{"formula": "NaLi2F3", "sg": "P2/m, monoclinic", "xc": "PET-MAD-S 1.6 (machine-learned potential)", "enthalpy of formation [eV/atom]": -3.06}
{"formula": "SiC3", "sg": "P-4m2, tetragonal", "xc": "PBE", "compression modulus [GPa]": 276}
{"formula": "MoCoZn2", "sg": "P4/mmm, tetragonal", "case": "+4.5% shear deformation between [001] and [110]", "xc": "PBE", "magnetization M [Bohr magnetons per atom]": 0.43}
{"formula": "wurtzite ZnTe", "sg": "P63mc", "case": "+1.6% biaxial strain in the (0001) plane", "xc": "HSE06", "computed Eg^dir [eV]": 1.697, "measured": "ZnTe (P63mc): band gap 2.3 eV (nanostructure, micro-photoluminescence of single nanowires at room temperature)"}
{"formula": "TiNbW2Co8", "sg": "P3m1, trigonal", "xc": "vdW-DF-cx", "magnetization M [Bohr magnetons per atom]": 0.10}
{"formula": "CaCH2O3Cl", "sg": "C2/m", "case": "-0.5% biaxial strain in the (001) plane", "xc": "r2SCAN", "remark": "doubtful", "electron effective mass m* [m_e]": 3.42}
{"formula": "half-Heusler TiNiSi", "case": "-0.8% strain applied along the [111] axis", "xc": "PBE", "mean atomic volume [A^3/atom]": 14.4, "measured": "unstrained TiNiSi (Pnma): volume 13.19 Å³/atom (diffraction)"}
{"formula": "TlBiO3", "sg": "Pm-3m, cubic", "xc": "PET-OMat-S (machine-learned potential)", "polycrystalline P-wave velocity [km/s]": 4.141, "isotropic aggregate VS [km/s]": 2.303, "elastic Debye temperature θD [K]": 302.1}
{"formula": "ScMoGa2", "sg": "Pmm2", "case": "+1% biaxial strain in the (001) plane", "xc": "PBEsol", "first-shell Ga bond distance (max.) [Å]": 3.152, "strain perpendicular to the (001) plane [%]": -0.887}
{"formula": "WMoSb2", "sg": "P-6m2, hexagonal", "case": "+0.8% equibiaxial strain in (10-10)", "xc": "PET-MAD-S 1.6 (machine-learned potential)", "mean atomic volume [A^3/atom]": 19.9}
{"formula": "MoCo", "sg": "R-3m, rhombohedral", "xc": "PBE", "magnetization M [Bohr magnetons per atom]": 0.00}
{"formula": "GaAl2Sb2As", "sg": "Imm2, orthorhombic", "xc": "HSE06@PBE", "computed Eg^dir [eV]": 1.219}
{"formula": "TiPdSi", "sg": "F-43m, cubic", "xc": "PBEsol", "theoretical density [g/cm3]": 6.175, "mean distance to the closest neighbouring atom [Å]": 2.516, "lattice parameter a [Å]": 5.811, "Pd-site bond length averaged over the 8 nearest neighbours [Å]": 2.516}
{"formula": "ZrTi3V2N6", "sg": "Pmm2, orthorhombic", "xc": "PBE", "remark": "doubtful: it includes the strain energy of another functional's geometry", "enthalpy of formation [eV/atom]": -1.51}
{"formula": "AlNbO4 (aluminum niobate)", "sg": "Cmmm, orthorhombic", "xc": "HSE06@PBE", "computed energy band gap [eV]": 3.39}
{"formula": "In2GaAs3", "sg": "Imm2, orthorhombic", "xc": "r2SCAN", "lowest Γ-point phonon frequency excluding acoustic modes (imaginary reported as negative) [cm⁻¹]": 55.97}
{"formula": "RbVBr3", "sg": "P63/mmc", "xc": "LDA (VWN)", "maximum local spin moment [Bohr magnetons]": 2.558, "measured": "ordered moment 1.53 μB (for V, neutron diffraction)"}
{"formula": "ScInAl2O6", "sg": "R3", "case": "-1% biaxial strain in the (10-10) plane", "xc": "SevenNet-0 (machine-learned potential)", "mean atomic volume [A^3/atom]": 10.2}
{"formula": "LaYTi2O6", "sg": "P4/mmm", "xc": "PBE", "theoretical density [g/cm3]": 5.782, "mean distance to the closest neighbouring atom [Å]": 2.120, "lattice parameter a [Å]": 5.550, "length of lattice vector c [Å]": 3.912, "Ti-site bond length averaged over the 6 nearest neighbours [Å]": 1.960}
{"formula": "Sr2SnTiO6", "sg": "Fm-3m, cubic", "xc": "rigid-ion Morse (force field)", "mean atomic volume [A^3/atom]": 12.7}
{"formula": "wurtzite cadmium telluride", "xc": "HSE06@PBE", "computed energy band gap [eV]": 1.37, "measured": "CdTe (wurtzite, P63mc): band gap 1.53 eV (nanostructure, micro-photoluminescence)"}
{"formula": "In3Br2I", "sg": "P-6m2, hexagonal", "xc": "SevenNet-0 (machine-learned potential)", "enthalpy of formation [eV/atom]": -0.69}
{"formula": "Sc2PBr2Cl", "sg": "Pmmm, orthorhombic", "case": "(010)-plane biaxial strain: +2%, cell clamped out of plane", "xc": "PET-OMat-S (machine-learned potential)", "E_strain [meV atom⁻¹]": 9.258, "average in-plane stress (σxx + σyy)/2 (tensile > 0) [GPa]": 2.834}
{"formula": "Na4FeB2O6", "sg": "Pnnm, orthorhombic", "xc": "r2SCAN", "magnetization M [Bohr magnetons per atom]": 0.31}